* carbon in R-3m, #166, sheet, number of layers: 3: rVV10 (remark: doubtful) work function 4.34 eV [experiment: C (P63/mmc): work function = 4.8 eV (film, 7 layers, Kelvin probe force microscopy in ultra-high vacuum)]
* rock salt germanium carbide(001) surface, t_film = 19.5 Å: PBEsol work function 4.60 eV
* TaWTe2S2, sheet: LDA+SOC (remark: doubtful) work function 5.23 eV
* B11 CuTi(100) surface, t_film = 7.8 Å: PBE work function 3.55 eV
* LiAg2 in P-3m1, (0001) surface, 6.9 Å film: PBEsol work function 4.20 eV
* Al₉Pt₂(001) surface in P2₁/c, #14, t_film = 8.8 Å: PBEsol work function 4.42 eV
* HfSe₈Sn₂Zr, sheet: r²SCAN work function 6.20 eV
* fluorite-type cobalt disilicide(111) surface in Fm-3m, #225, t_film = 15.3 Å: WC work function 5.06 eV [experiment: CoSi2 (Fm-3m): work function = 4.77 eV (photoemission in ultrahigh vacuum)]
* B1 yttrium monoselenide(001) surface, t_film = 17.1 Å: PBEsol work function 2.71 eV
* CoFe in R-3m, (11-20) surface, 6.3 Å film: PBE work function 4.24 eV
* rock-salt HfN in Fm-3m, (001) surface, 6.8 Å film: PBE work function 2.35 eV [experiment: HfN (Fm-3m): work function = 3.7 eV]
* Al₄Ni(001) surface in I4/m, #87, t_film = 5.8 Å: revPBE work function 4.39 eV
* Ge in P63/mmc, (0001) surface, 17.4 Å film: r2SCAN+SOC work function 4.27 eV [experiment: Ge (Fd-3m): work function = 4.8 eV (in vacuum)]
* GaInSSe, zinc substitutional on gallium in a sheet, on 1 of 9 sublattice sites: PBEsol+D3 (remark: doubtful: a missing or small moment may come from starting with too little spin, or none) work function 5.55 eV
* WP2 in Cmc21, (010) surface, 5.6 Å film: rev-vdW-DF2 work function 5.18 eV
* iron mononitride, (110) film, ≈9-Å-thick layer: revPBE work function 4.86 eV
* Au₂La, (110) film, thickness ≈ 8 Å, Zn substituted for the outermost Au: PBEsol work function 3.27 eV
* Ge₄NbSi₂Ta₂(001) surface in C222, #21, t_film = 13.4 Å: PBE work function 4.35 eV
* tetragonal diiron arsenide(100) surface, t_film = 3.7 Å: PBE work function 4.46 eV
* elemental tantalum, (110) film, ≈9-Å-thick layer: PBEsol work function 4.89 eV
* IrRuSi₂, (110) film, ≈15-Å-thick layer: r²SCAN work function 4.85 eV
* WMo6 in C2/m, (001) surface, 15.7 Å film: r²SCAN work function 3.80 eV
* germanium(II) selenide, aluminum substitutional on germanium in a sheet, dopant: Al, 25%: HSE06 (remark: doubtful: the step to a band edge, which was taken from another method's bands, may not hold here) work function 3.76 eV
* Ge₂Re(100) surface in C2/m, #12, t_film = 4.0 Å: PBEsol work function 4.64 eV